Computed values

| formula | space group | case | functional | remark | magnetic moment per atom [μ_B/atom] | measured |
|---|---|---|---|---|---|---|
| M-GdNbO4 | - | +2% strain applied along the [010] axis | GGA-PBEsol | - | 1.2 | - |
| FePd3Pt5 | Imm2 | spins ferromagnetic | TASK | - | 0.7 | - |
| MnCo2Pt9 | P4/mmm, No. 123 | - | LDA+SOC | - | 0.8 | - |
| PdCo2RhO6 | R3, No. 146 | R3 ordering, 50% unlike pairs | SOGGA11 | - | 0.1 | - |
| NiCo4Ge2 | R-3m, No. 166 | +1.5% (0001) biaxial strain, out-of-plane dimension fixed | HSE06 | - | 1.0 | - |
| NiPt | P2/m, No. 10 | under uniaxial strain of +3% in the [001] direction, other dimensions fixed | HISS | - | 0.8 | unstrained Ni0.5Pt0.5 (alloy, Fm-3m): saturation moment per atom 0.22 μB (average moment per atom) |
| Fe3As2O8 | P-1, No. 2 | +2% (001) biaxial strain, out-of-plane dimension fixed | HSE06 | - | 0.9 | - |
| Ba2FeTaO6 | P4/mmm, No. 123 | same cell size and shape as Sr2FeTaO6 | HSE06 | - | 0.5 | - |
| BaIrPtO6 | P312, No. 149 | +1% (0001) biaxial strain, out-of-plane dimension fixed | LDA | - | 0.1 | - |
| V2SnO6 | P-31m, No. 162 | ferromagnetic | HSE06 | - | 0.2 | - |
| Fe5Pt4Ni | P4/mmm, No. 123 | +0.75% strain applied along the [001] axis | HSE12s | - | 1.9 | - |
| Fe6Sc2N | P4/mmm | - | HSE06 | doubtful: the cells may be in different spin or electronic states, so their differences needn't come from the stated change | 1.4 | - |